Simulation summary

orthorhombic BaSrZnAs2 (space group Cmc21) by DFT (r2SCAN) -> bulk modulus B0 43 GPa
TiRuAgPt (space group Pmmm) by MACE-MPA-0 (machine-learned potential) -> bulk modulus B0 189 GPa
hexagonal ThTl2F6 (space group P-62m) by SevenNet-l3i5 (machine-learned potential) -> bulk modulus B0 43 GPa
monoclinic Sc2In2Se5S (space group Cm) by rVV10 -> bulk modulus B0 37 GPa
InAl6P7 (space group R3m) by DFT (PBEsol) -> bulk modulus B0 84 GPa
hexagonal Hf3In3Al2 (space group P-62m) by SevenNet-l3i5 (machine-learned potential) (remark: doubtful: it relaxed to a cell whose proportions differ from the given one's by over 8%) -> bulk modulus B0 91 GPa
Mg3CdO4 (space group P-43m) by SevenNet-0 (machine-learned potential) -> bulk modulus B0 109 GPa
RbLiTe (space group P-6m2) by PET-OMat-S+D3(BJ) (machine-learned potential) -> bulk modulus B0 19 GPa
La3ZnCd (space group Cmcm) by hybrid DFT (HSE06) -> bulk modulus B0 36 GPa
monoclinic CaMn2Sb2 (space group P21/m) by PET-OMat-S (machine-learned potential) (remark: doubtful: it relaxed to a cell whose proportions differ from the given one's by over 8%) -> bulk modulus B0 42 GPa; vs experiment: CaMn2Sb2 (P-3m1): bulk modulus = 42 GPa (single crystal, single-crystal XRD in a diamond anvil cell below 5.4 GPa)
hexagonal pentacopper silicide (Cu5Si) (space group P-62m) by DFT (PBEsol) -> bulk modulus B0 170 GPa
rhombohedral Ge3La2S6 (space group R3m) by rVV10 -> bulk modulus B0 31 GPa
LiHgSeI (space group R3m) by DFT (PBEsol) -> bulk modulus B0 30 GPa
orthorhombic Y2GeSi2 (space group Immm) by PET-MAD-S 1.6 (machine-learned potential) -> bulk modulus B0 75 GPa
tetragonal Ba2AgCu (space group P4/mmm) by PET-MAD-S 1.6 (machine-learned potential) -> bulk modulus B0 31 GPa
rhombohedral Li2Cd2PSb (space group R3m) by DFT (PBEsol) -> bulk modulus B0 50 GPa
orthorhombic SrMnCoAs2 (space group F222) by DFT (PBEsol) -> bulk modulus B0 76 GPa
CsRbAu2O4 (space group Amm2) by MACE-MPA-0 (machine-learned potential) -> bulk modulus B0 34 GPa
cubic Zr6CuSn (space group Pm-3) by DFT (PBEsol) -> bulk modulus B0 111 GPa
monoclinic Cd2Pb2BiAs3 (space group C2) by DFT (PBEsol) -> bulk modulus B0 39 GPa
hexagonal NbCu (space group P63/mmc) by DFT (LDA) -> bulk modulus B0 186 GPa
tetragonal Ca2EuZn2Ga (space group I4/mmm) by PET-OMat-S (machine-learned potential) -> bulk modulus B0 34 GPa
ZrTi2S2Se4 (space group P3m1) by HSE06+D3(BJ) -> bulk modulus B0 46 GPa
hexagonal Ta3GaC2 (space group P63/mmc) by DFT (PBEsol) -> bulk modulus B0 244 GPa